DFT results

When HfZr3TiN5 (space group Cm) (+2.4% uniaxial strain along [001]) is calculated with GGA-PBE, the electronic density of states near the Fermi level (within about 0.2 eV) is 0.362 states/eV per atom.

We ran AM05 on TaRhCo2 (space group P4/mmm) (+1.5% biaxial strain in the (100) plane) and found that its electronic density of states near the Fermi level (within about 0.2 eV) is 0.881 states/eV per atom and its mean Fermi speed is 2.958 10⁵ m/s.

We ran GGA-PBEsol on Mo2AuGa intermetallic (space group P4/mmm, tetragonal) and found that its electronic density of states near the Fermi level (within about 0.2 eV) is 0.639 states/eV per atom and its mean Fermi speed is 4.002 10⁵ m/s.

When ZrTe2 (space group P-3m1) (+1% biaxial strain in the (0001) plane) is calculated with r²SCAN, the electronic density of states near the Fermi level (within about 0.2 eV) is 0.249 states/eV per atom and the mean Fermi speed is 4.843 10⁵ m/s.

When Zr3Cu intermetallic (space group Pm-3m, cubic) (uniaxial ε_[111] = -1.5%, ε⊥ = 0) is calculated with GGA-PBEsol, the electronic density of states near the Fermi level (within about 0.2 eV) is 1.184 states/eV per atom, the mean Fermi speed is 3.077 10⁵ m/s, the strain energy is 2.167 meV per atom and the applied uniaxial stress (σ > 0 for tension) is -2.314 GPa.

When fcc cobalt metal is calculated with GGA-PBE, the electronic density of states near the Fermi level (within about 0.2 eV) is 1.147 states/eV per atom, the mean Fermi speed is 3.822 10⁵ m/s, the spin polarization near EF is -73.71 %, the arithmetic mean of the Voigt and Reuss shear moduli is 99.94 GPa, the Young's modulus (Voigt–Reuss–Hill average) is 260.9 GPa and the elastic stiffness coefficient c11 is 300.7 GPa. When it is measured, the Young's modulus is 199.7 GPa (β (fcc), 298 K) and the C11 is 225 GPa (298 K). When Co (P63/mmc) is measured, the shear modulus is 76.5 GPa.

When titanium iridium oxide (TiIrO4) (space group Cmmm, orthorhombic) ([010], [100] shear strain component = +3.6%) is calculated with LAK, the electronic density of states near the Fermi level (within about 0.2 eV) is 0.387 states/eV per atom.

We ran GGA-PBE on a sheet of NbTeSe and found that its electronic density of states near the Fermi level (within about 0.2 eV) is 1.026 states/eV per atom.

We ran GGA-PBEsol on Fe2Co3Ni3 intermetallic (space group P-4m2, tetragonal) (+1.5% equibiaxial strain in (001)) and found that its electronic density of states near the Fermi level (within about 0.2 eV) is 0.749 states/eV per atom, its spin polarization near EF is -49.86 %, its maximum site-projected spin moment is 2.706 Bohr magnetons, its strain energy is 3.571 meV per atom and its mean in-plane stress (negative in compression) is 3.638 GPa.

When AgBr2F2Sb (space group P4mm, tetragonal) (+1% equibiaxial strain in (001)) is calculated with rev-vdW-DF2, the electronic density of states near the Fermi level (within about 0.2 eV) is 0.062 states/eV per atom.

When Ni2H (space group R-3m) (+1% uniaxial strain along [0001], other dimensions held) is calculated with LDA, the electronic density of states near the Fermi level (within about 0.2 eV) is 1.191 states/eV per atom, the mean Fermi speed is 2.119 10⁵ m/s, the spin polarization near EF is -43.77 % and the maximum site-projected spin moment is 0.189 Bohr magnetons.

When WRhCo2 intermetallic (space group P4/mmm, tetragonal) is calculated with r²SCAN, the electronic density of states near the Fermi level (within about 0.2 eV) is 0.463 states/eV per atom, the mean Fermi speed is 3.260 10⁵ m/s, the spin polarization near EF is 0.74 % and the maximum site-projected spin moment is 0.751 Bohr magnetons.

We ran RPBE on a 2D form of LuS2Se2Ta (-0.5% in-plane biaxial strain) and found that its electronic density of states near the Fermi level (within about 0.2 eV) is 0.107 states/eV per atom, its strain energy is 0.678 meV per atom and its mean normal membrane stress (tension positive) is -0.361 N/m.

We ran LDA on tantalum tungsten nitride (TaW2N3) (space group P-6m2, hexagonal) and found that its electronic density of states near the Fermi level (within about 0.2 eV) is 0.405 states/eV per atom.

We ran GGA-PBE on Pd2FeCo intermetallic (space group Pmm2, orthorhombic) and found that its electronic density of states near the Fermi level (within about 0.2 eV) is 0.922 states/eV per atom, its mean Fermi speed is 2.986 10⁵ m/s, its spin polarization near EF is -68.49 %, its maximum site-projected spin moment is 2.970 Bohr magnetons, its direction-averaged ωp is 5.504 eV and its direction-averaged ρλ is 8.815 10⁻¹⁶ Ω m².

We ran rev-vdW-DF2 on BaO2SV (space group Pmm2, orthorhombic) (uniaxial strain ε = +2.25% along [010]) and found that its electronic density of states near the Fermi level (within about 0.2 eV) is 0.456 states/eV per atom, its spin polarization near EF is 78.61 % and its maximum site-projected spin moment is 0.734 Bohr magnetons.

When Ge2NbSi2W (space group Cm, monoclinic) (+2% equibiaxial strain in (001)) is calculated with PBE+SOC, the electronic density of states near the Fermi level (within about 0.2 eV) is 0.269 states/eV per atom.

When C4GeSi3Zr2 (space group R3m, rhombohedral) is calculated with rev-vdW-DF2, the electronic density of states near the Fermi level (within about 0.2 eV) is 0.192 states/eV per atom.

We ran PBE+D3(BJ) on InGaAl2Se6 (space group P-3m1) (-1.5% biaxial strain in the (10-10) plane) and found that its electronic density of states near the Fermi level (within about 0.2 eV) is 0.342 states/eV per atom, its strain energy is 1.811 meV per atom and its mean in-plane stress (negative in compression) is -0.841 GPa.

When Sr2NbSnO6 (space group P4/mmm) is calculated with GGA-PBEsol, the electronic density of states near the Fermi level (within about 0.2 eV) is 0.324 states/eV per atom.

When gray antimony (Sb) (+1.5% equibiaxial strain in (0001)) is calculated with GGA-PBEsol (remark: doubtful), the electronic density of states near the Fermi level (within about 0.2 eV) is 0.083 states/eV per atom.

We ran AM05 on CN3Nb4 (space group Cmmm, orthorhombic) ([001], [010] shear strain component = +3.38%) and found that its electronic density of states near the Fermi level (within about 0.2 eV) is 0.403 states/eV per atom.

When FePt2Ni intermetallic (space group P4/mmm, tetragonal) ([100], [001] shear strain component = +2.25%) is calculated with optB86b-vdW, the electronic density of states near the Fermi level (within about 0.2 eV) is 0.901 states/eV per atom, the mean Fermi speed is 3.376 10⁵ m/s, the spin polarization near EF is -53.99 %, the maximum site-projected spin moment is 3.105 Bohr magnetons, the strain energy is 2.510 meV per atom and the τ_shear is 2.662 GPa.

When lead titanium rhenium oxide (Pb2TiReO6) (space group Fm-3m, cubic) is calculated with WC, the electronic density of states near the Fermi level (within about 0.2 eV) is 0.425 states/eV per atom.